Simulation summary

Ge9 Si7 in Cm, #8; PBEsol; E_f 0.01 eV atom⁻¹
strontium iridium oxide (Sr₂IrO₄) in I4/mmm, #139; r2SCAN; density of states within about 0.2 eV of the Fermi energy 0.527 states/eV per atom
Cu2SSe in P3m1; r2SCAN; density of states within about 0.4 eV of the Fermi energy 0.297 states/eV per atom
Ga4 S3 Se1 in P3m1, #156, (0001) biaxial strain, ε = +1%; PBEsol+D3 (remark: doubtful); electron band mass 0.16 mₑ
Cd1 Mg1 S1 Te1 in R3m, #160; PET-MAD-S 1.6 (machine-learned potential); average volume per atom 28.7 Å³ per atom
alpha-Li₂O, at a pressure of 12 GPa; PBEsol; average volume per atom 7.5 Å³ per atom [measured: Li2O (Fm-3m) at ambient pressure: volume 8.26 Å³/atom (diffraction)]
C1 Te1 Zn3 in Pmmm, #47; LDA; E_f 0.38 eV atom⁻¹
antiperovskite Sr₃SnO in Pm3̄m, #221; optB88-vdW; E_f -1.83 eV atom⁻¹
SiO2 in Pccn, +3% biaxial strain in the (100) plane, other dimensions held; r2SCAN; reciprocal of the direction-averaged inverse hole effective mass 2.646 mₑ; avg. in-plane stress (+ = tension) 8.181 GPa
Al1 O7 Si2 Y1 in C2/m, #12; revTPSS (remark: doubtful); reciprocal of the direction-averaged inverse hole effective mass 2.342 mₑ
zinc iron selenide (ZnFe₂Se₄) in Fd3̄m, #227, ferromagnetic; PBEsol (remark: doubtful: the average over energy may be far from the value at the Fermi level itself, and can even change the other way); density of states within about 0.4 eV of the Fermi energy 0.919 states/eV per atom; electron spin polarization in an energy window around EF -69.65 %
Ge3 Hf3 N8 in P6̄, #174; LDA; E_f -0.94 eV atom⁻¹
Ca2Ge in P63/mmc; r2SCAN; density of states within about 0.2 eV of the Fermi energy 0.062 states/eV per atom
alpha-Si₃N₄, uniaxial strain ε = -0.5% along [0001]; PBEsol; strain energy per atom 0.338 meV per atom; uniaxial stress (tension positive) -1.931 GPa
zinc oxide (ZnO) in P6₃mc, #186; PBEsol (remark: doubtful); static dielectric constant 11.0 [measured: ZnO (hexagonal, P63mc): static permittivity 8.2]
barium calcium manganese fluoride (BaCa₃Mn₄F₁₆) in Cm, #8; PBE+U; E_f -3.54 eV atom⁻¹
As2 Ga3 P1 in I4̄m2, #119; HSE06; calculated minimum vertical band gap 2.052 eV
SnSb2S2Te2 in I-4m2; PBE; a-axis lattice constant 6.023 Å; lattice parameter c 11.11 Å; density ρ 5.617 g/cm3; nearest-neighbor distance averaged over all atoms 2.869 Å
titanium tin sulfide (TiSn₃S₈) in R3̄m, #166; PW91; min. optical phonon freq. at Γ (imag. as negative) -71.29 cm^-1
tin copper oxide (SnCuO₂) in Cm, #8; rev-vdW-DF2; E_f -0.93 eV atom⁻¹
intermetallic MnFeCo in I4mm, #107; PBE; density ρ 8.744 g/cm3; nearest-neighbor distance averaged over all atoms 2.444 Å; a-axis lattice constant 2.466 Å; lattice parameter c 10.60 Å; average of the 12 shortest interatomic distances from the Co site 2.464 Å
ruthenium nickel silicide (RuNi₃Si₄) in Pm, #6, (001) biaxial strain, ε = +1%; GFN1-xTB (tight binding); average volume per atom 14.3 Å³ per atom
Al1 La1 O6 Pb1 Ti1 in F4̄3m, #216, uniaxial strain ε = +2% along [001]; HSEsol; calculated minimum vertical band gap 4.197 eV
B2 I8 Zn1 in P3̄m1, #164; PBE+D3(BJ); E_f -0.24 eV atom⁻¹
intermetallic ReRu in P3m1, #156, +3% biaxial (0001) strain at constant perpendicular cell length; WC; density of states within about 0.2 eV of the Fermi energy 0.791 states/eV per atom
magnesium scandium zirconium oxide (MgSc₂ZrO₆) in P2₁/c, #14; PBE (remark: doubtful: it includes the strain energy of another functional's geometry); E_f -3.21 eV atom⁻¹
Ga1 In1 P1 Sb1 in R3m, #160; MACE-MPA-0 (machine-learned potential); average volume per atom 28.7 Å³ per atom
molybdenum tantalum sulfide (Mo₃TaS₈) in P6̄m2, #187; PBEsol+D3(BJ)-ATM; average volume per atom 16.8 Å³ per atom
α-NiS in P6₃/mmc, #194, under +3.6% shear between [112̄0] and [11̄00]; PBE; min. optical phonon freq. at Γ (imag. as negative) 69.90 cm^-1
copper scandium gallium oxide (Cu₂ScGaO₄) in P3̄m1, #164, at a pressure of 3 GPa; GW (G0W0 from PBE); calculated band gap 2.30 eV
intermetallic MnFeNi₆ in P4/mmm, #123, -2.25% biaxial (110) strain at constant perpendicular cell length; MEAM (force field); strain energy per atom 16.13 meV per atom; avg. in-plane stress (+ = tension) -10.81 GPa
As1 In2 Sb1 in P4̄m2, #115; PBE; average volume per atom 33.0 Å³ per atom